DFT results

Compound	Symmetry	System	observed	Method	Remark	Result
BaIrPdO6	P312	-	-	MACE-MPA-0 (machine-learned potential)	-	single-crystal elastic constant C44 25.97 GPa; Poisson's ratio (Voigt–Reuss–Hill average) 0.354; vL (polycrystal) 4.423 km/s; polycrystalline transverse sound velocity 2.103 km/s; Debye temperature ΘD from the average sound velocity 280.5 K
V2CrMn	P4/mmm, No. 123	antimony-for-chromium substitution, 1 in 8	-	DFT-HSE06	-	DOS near EF (about ±0.4 eV) 0.439 states/eV per atom
InGeGaTe3	P3m1, No. 156	-	-	DFT (LDA)	-	DOS near EF (about ±0.4 eV) 0.381 states/eV per atom
CaMgAuIn	C2/m	(110) surface, 4.1 Å film	-	r2SCAN+SOC	-	work function 3.00 eV
Ti5MnRh4(110) surface	P4/mmm, No. 123	8.4 Å film	-	DFT-PBEsol	-	work function 4.45 eV
ZnRe2O8	P-3m1	-	-	r2SCAN+D3(BJ)	-	conduction-band effective mass 2.86 m0
Y2CoZn(110) surface	Fm-3m, No. 225	4.8 Å film	-	r2SCAN+rVV10	doubtful: it includes the strain energy of another functional's geometry	γ_surf 1.18 J/m2
ordered Cd0.75Hg0.25S(110) surface	Pmn2_1, No. 31	10.8 Å film	-	HLE17	-	E_vac − E_CBM 5.23 eV
RbZn2BO3Br2	R32, No. 155	chlorine-for-bromine substitution, 1 in 8	undoped RbZn2BO3Br2 (R32): optical gap 5.79 eV (UV absorption edge)	DD-RSH-CAM	-	calculated max. energy gap near EF 7.645 eV; calculated energy gap between occupied and unoccupied states 7.645 eV
Y2NiGe(010) surface	P2_1/m, No. 11	6.1 Å film	-	DFT-PBEsol	-	DOS near EF (about ±0.2 eV) 0.634 states/eV per atom
calcium stannate (CaSnO3)	R-3, No. 148	phosphorus-for-oxygen substitution, 1 in 24	-	DFT-HSE06	-	lattice constant a 5.540 Å; unit cell dimension c 15.55 Å; average distance from the dopant site to its 4 nearest neighbors 2.566 Å; lattice volume change on a per-atom basis 3.326 %
BaPt4In6	P-6m2, No. 187	neutral antisite indium on the platinum sublattice (8-fold site), 33-atom cell, from the pure elements	-	DFT-PBEsol	-	defect formation energy 1.08 eV
ordered Ga0.375Al0.625P	R3m, No. 160	neutral vacant gallium site (site 3 of 3), 48-atom cell	-	rSCAN	doubtful: the moment doesn't fit the electron count, so bands are partly filled on this k-mesh	net magnetic moment of the simulation cell (spin only) 0.750 μ_B; largest local magnetic moment (spin contribution) 0.303 μ_B
ordered Mg0.2Hg0.4Zn0.4Se	I-4m2, No. 119	-	-	MACE-MPA-0 (machine-learned potential)	without LO-TO splitting	maximum zone-center phonon frequency (no LO-TO splitting) 282 cm-1
CsK2ScP2O8	P-3m1, No. 164	neutral vacant phosphorus site, 28-atom cell	-	DFT-PBEsol	doubtful: the cell's symmetry or starting geometry may have kept it from a lower structure	net magnetic moment of the simulation cell (spin only) 5 μ_B; largest local magnetic moment (spin contribution) 1.647 μ_B
Nb2W(001) surface	I4/mmm, No. 139	4.9 Å film	-	DFT-r2SCAN	-	calculated band gap 0.00 eV
Hg3ZnS4	P-43m	neutral S interstitial, 32-atom cell	-	DFT-HSE06	-	calculated max. energy gap near EF 0.859 eV; calculated energy gap between occupied and unoccupied states 0.859 eV
Ac2CoSnO6	C2/m, No. 12	neutral antisite cobalt on the actinium sublattice, 30-atom cell	-	DFT-HSE06	not the ground state	calculated energy gap between occupied and unoccupied states 0.796 eV; net magnetic moment of the simulation cell (spin only) 13 μ_B; largest local magnetic moment (spin contribution) 3.154 μ_B
Ca4AuSnN2	Amm2	(010) surface, 7.0 Å film	-	DFT-r2SCAN	-	γ_surf 1.06 J/m2
Cs2CuBrCl6(100) surface	I4/mmm, No. 139	15.0 Å film	-	DFT-r2SCAN	-	average nearest-neighbor distance 2.550 Å; geometric slab thickness excluding atomic radii 14.42 Å; smallest interatomic separation 2.182 Å
TiFeSi	P-62m, No. 189	neutral vacant iron site, 27-atom cell, from the pure elements	-	DFT-r2SCAN	-	defect formation energy 1.64 eV
Zr3Pt4Si4	C2/m, No. 12	gallium-for-silicon substitution (next to 6 Pt and 3 Zr), 1 in 12	-	SOGGA	doubtful: it includes the strain energy of another functional's geometry	substitution energy 0.58 eV
MgZr3C2	P63/mmc	-	-	DFT-r2SCAN	-	lattice constant a 3.345 Å; unit cell dimension c 21.29 Å
ZrAu	P4/nmm, No. 129	indium-for-gold substitution, 1 in 16	-	r2SCAN+SOC	doubtful: it includes the strain energy of another functional's geometry	substitution energy 0.79 eV